DFT results

| formula | symmetry | system | theory | theoretical Eg (direct) [eV] | expt. |
|---|---|---|---|---|---|
| antifluorite Mg2Ge | Fm-3m | (111) surface, 14.8 Å film | GGA-PBE | 0.742 | bulk Mg2Ge (Fm-3m): smallest direct gap 1.64 eV |
| In₃Se₂S | Cm | - | HSE06@PBE | 1.187 | - |
| BiSb₅Te₉ | Cm | two-dimensional (2D) nanosheet, 2 ML | PBEsol+D3(BJ) | 0.469 | - |
| KCaCO3F | P-6m2 | (11-20) surface, 5.2 Å film | GGA-PBE | 3.839 | - |
| CuPt-ordered GaAlAs2 | R3m | (11-20) surface, 6.1 Å film | HSE | 1.104 | - |
| RbAuBr₃ | C2/m | (010) surface, 7.5 Å slab | PBEsol+D3 | 1.088 | - |
| monoclinic Li₂CO₃ | - | (001) surface, 5.6 Å slab | r²SCAN | 5.843 | bulk Li2CO3 (C2/c): optical gap 7.5 eV (roughly, between 7.1 and 7.6 eV by the onset's assumed shape, at 295 K, by reflection electron energy loss spectroscopy) |
| NaNCO | R3m | (11-20) surface, 6.9 Å slab | HSE06@PBE | 6.031 | - |
| NaCl-type CsCl | - | - | WC | 5.167 | CsCl (CsCl type, Pm-3m): band gap 8.3 eV (mostly low-temperature values) |
| CaLaAlO₄ | I4mm | (100) surface, 7.4 Å slab | HSE06@PBE | 4.675 | - |
| TiGe₂O₆ | C2 | (001) surface, 5.8 Å slab | GGA-PBEsol | 2.373 | - |
| Ga₂Al₃P₂As₃ | Imm2 | (100) surface, 6.0 Å slab | HSE06@PBE | 1.259 | - |